Formula; Symmetry; Case; lab value; Theory; Remark; Result
AlCu2Ca; R-3m; -; -; r2SCAN+D3(BJ)-ATM; -; electronic DOS in a window of about ±0.4 eV centered on the Fermi energy 0.404 states/eV per atom
BiPr2O2; I4/mmm; -; -; MACE-MPA-0 (machine-learned potential); -; mean atomic volume 23 Å^3/atom
VO; P4/nmm; (100) surface, 12.6 Å film; -; LDA; -; electronic DOS in a window of about ±0.2 eV centered on the Fermi energy 0.575 states/eV per atom
AuLiBr2; R-3m; -; -; r²SCAN; -; m_e* 0.43 m₀
Zr2Hf2C3; P-1; (001)-oriented surface, t_film = 11.2 Å; -; GGA-PBEsol; -; electronic DOS in a window of about ±0.2 eV centered on the Fermi energy 0.649 states/eV per atom
AgY3Mg2; P4/mmm; (110)-oriented surface, t_film = 5.2 Å; -; BEEF-vdW; -; work function 3.7 eV
Co2RhLa6; P-31m; -; -; HSE; -; electronic DOS in a window of about ±0.2 eV centered on the Fermi energy 0.727 states/eV per atom
PtLaSiGe; Amm2; -; -; BLYP; doubtful: it includes the strain energy of another functional's geometry; enthalpy of formation -0.8 eV per atom
VW7; P4/mmm; -; -; BEEF-vdW; -; electronic DOS in a window of about ±0.4 eV centered on the Fermi energy 0.428 states/eV per atom
SrIr2Si2; I4/mmm; (100) surface, 8.2 Å film; -; HSE; doubtful: it includes the strain energy of another functional's geometry; surface energy per unit area 1.7 J/m2
Co2Al; Cmmm; -; -; GGA-PBEsol; -; enthalpy of formation -0.3 eV per atom
VTiCrSe4; P1; -; -; r2SCAN+rVV10; -; "electronic DOS in a window of about ±0.4 eV centered on the Fermi energy 0.403 states/eV per atom; spin polarization P close to the Fermi level 77.85 %; maximum site-projected spin moment 3.232 μ_B"
Ti2C; I41/amd; Ge_C defect, on 1 of 8 sublattice sites; -; r²SCAN; -; substitution energy E_sub 3.5 eV
MoCrAs2; Pmc21; (010)-oriented surface, t_film = 12.5 Å; -; LDA; -; electronic DOS in a window of about ±0.2 eV centered on the Fermi energy 0.984 states/eV per atom
In5Ti2; P4/mbm; Mn_Ti defect, on 1 of 8 sublattice sites; -; r2SCAN+rVV10; -; "spin polarization P close to the Fermi level 9.20 %; maximum site-projected spin moment 4.043 μ_B"
AlRu4Ta2Ti; R-3m; (11-20)-oriented surface, t_film = 4.3 Å; -; GGA-PBEsol; -; surface energy per unit area 2.6 J/m2
L21 GaPd2Sc; -; -; -; r²SCAN; -; calculated band gap E_g 0.0 eV
BiAgCs2; Cmcm; -; -; HSE; -; calculated band gap E_g 1.3 eV
Pt; I4/mmm; -; Pt (Fm-3m): volume = 15.08 Å³/atom (diffraction); SevenNet-l3i5 (machine-learned potential); -; mean atomic volume 16 Å^3/atom
PtRb4AsP; C2/m; -; -; r²SCAN; -; "electronic DOS in a window of about ±0.4 eV centered on the Fermi energy 0.701 states/eV per atom; enthalpy of mixing ΔH_mix from the R-3m end members Rb4PtAs2 and Rb4PtP2 -0.771 meV atom⁻¹"
Bi3Au3Ba; P63/m; (0001)-oriented surface, t_film = 9.6 Å; -; GGA-PBEsol; -; work function 4.0 eV
cubic CeO2; -; (110)-oriented surface, t_film = 9.5 Å; CeO2 (Fm-3m): electron affinity = 4 eV (from conduction band minimum versus vacuum); mTASK; -; E_vac − E_CBM 2.4 eV
La4SbSe2S; Imma; neutral Sb-on-S antisite, 32-atom cell; -; HSE; -; electronic DOS in a window of about ±0.4 eV centered on the Fermi energy 0.402 states/eV per atom
InV4C2Sb; P-6m2; Hg_In defect, on 1 of 4 sublattice sites; -; r2SCAN+SOC; doubtful: it includes the strain energy of another functional's geometry; substitution energy E_sub 0.2 eV
TaHf2Se3Te3; Cm; 2D slab, 1-layer-thick film; -; HSE06+D3(BJ); doubtful: it includes the strain energy of another functional's geometry; enthalpy of formation -0.8 eV per atom
Cu6Pd; R-3m; -; -; r²SCAN; -; "length of lattice vector a 4.077 Å; lattice parameter c 17.56 Å"
Ag2Te2S; P-1; -; -; HSE; -; electronic DOS in a window of about ±0.4 eV centered on the Fermi energy 0.346 states/eV per atom
SnCd4Se5; C2/m; V_Se (q = 0) defect (site 3 of 3), 30-atom supercell, referenced to the pure elements; -; r²SCAN; -; formation enthalpy 2.8 eV
Gd2Si2O7; C2/m; V_Gd (q = 0) defect, simulation box of 33 atoms; -; GGA-PBEsol; -; "mean outward relaxation of the nearest neighbours around the defect 0.327 Å; largest atomic shift in the host crystal 0.541 Å"
Cu4As; I4/m; (100)-oriented surface, t_film = 8.7 Å; -; BEEF-vdW; -; electronic DOS in a window of about ±0.2 eV centered on the Fermi energy 0.347 states/eV per atom
Cr3Sr2As2O2; C2; Te_As defect, on 1 of 8 sublattice sites; -; HSE; -; "electronic DOS in a window of about ±0.4 eV centered on the Fermi energy 0.231 states/eV per atom; spin polarization P close to the Fermi level 24.88 %; total magnetic moment per cell 13.24 μ_B; maximum site-projected spin moment 3.518 μ_B"
SnTi2; Pnma; (001)-oriented surface, t_film = 8.6 Å; -; r²SCAN; -; work function 3.5 eV